Simulation summary

revPBE+D3 gives CeRu₄P₁₂ (cerium ruthenium phosphide) (Im-3) a unit cell dimension a of 7.949 Å. In the lab, CeRu4P12 (Im-3) shows a = 8.038 Å (X-ray diffraction). revPBE+D3 predicts that Ba₅Nb₄O₁₅ (barium niobium oxide) (P-3m1) has a unit cell dimension a of 5.811 Å and a cell parameter along the c axis of 11.811 Å. In the lab, it shows a = 5.795, c = 11.788 Å (293 K, powder X-ray diffraction). PBE+D3 gives Heusler InMnNi₂ a Ni spin moment of 0.35 μ_B and a Mn spin moment of 3.47 μ_B. As measured, it has an ordered moment of 0.2 μB (for Ni, 50 K, neutron powder diffraction) and an ordered moment of 3.7 μB (for Mn, 15 K, XMCD). HSE06 gives rhombohedral SbI₃ a formation energy per atom of -0.38 eV per atom. As measured, it has a formation enthalpy of -96 kJ/mol (298 K). PBE0 predicts that CrCl3 (C2/m) has a calculated band-gap energy of 4.80 eV. As measured, it has an optical gap of 3.1 eV (monoclinic layered, optical transmission). BLYP predicts that RbBO₂ (R-3c) has a unit cell dimension a of 13.384 Å and a cell parameter along the c axis of 8.252 Å. In experiments on it, a = 13.157, c = 7.743 Å (293 K). PBE predicts that Ba₄Au₃Ge₂₀ (barium gold germanide) (Pm-3n) has a mean atomic volume of 24.4 A^3/atom. Measurements on it find a volume of 23.32 Å³/atom (diffraction). optB88-vdW gives BaSnS2 (P21/c) a mean atomic volume of 29.4 A^3/atom. When it is measured, the volume is 28.57 Å³/atom (diffraction). r²SCAN0 gives rock-salt CaO a unit cell dimension a of 4.779 Å. In experiments on it, a = 4.81 Å (face-centred cubic). PBE predicts that 1T-FeI₂ has a Fe spin moment of 3.44 μ_B. Measurements on FeI2 (P-3m1) find an ordered moment of 3.7 μB (for Fe). PBE predicts that C15 V₂Zr (Fd-3m) has a longitudinal sound speed of 4.83 km s⁻¹, a S-wave velocity V_S of 1.12 km s⁻¹ and a Debye temp. of 149 K. When it is measured, the Debye temperature is 219 K (Laves phase, calorimetric). r²SCAN, Reuss's bound, as under hydrostatic pressure predicts that Be4Si2O7(OH)2 (Cmc21) has a K_0 of 73 GPa. Experimentally, it has a bulk modulus of 70 GPa (bertrandite, single crystal, isothermal, static compression). vdW-DF3-opt2 gives Ag2CrO4 (Pnma) a formation energy per atom of -1.19 eV per atom. Measurements on it find a formation enthalpy of -731.74 kJ/mol, or -1.0834 eV/atom (298 K). rVV10 predicts that vacancy-ordered double perovskite Rb₂TeBr₆ (Fm-3m) has a formation energy per atom of -1.06 eV per atom. RPA predicts that orthorhombic NiSi (Pnma) (r²SCAN-relaxed geometry) has a K_0 of 172 GPa. When NiSi (Pnma) is measured, the bulk modulus is 165 GPa (powder, 300 K, synchrotron X-ray diffraction in a diamond anvil cell). rVV10 gives kieserite-type FeSO₄·H₂O a calculated min. direct gap of 0.58 eV.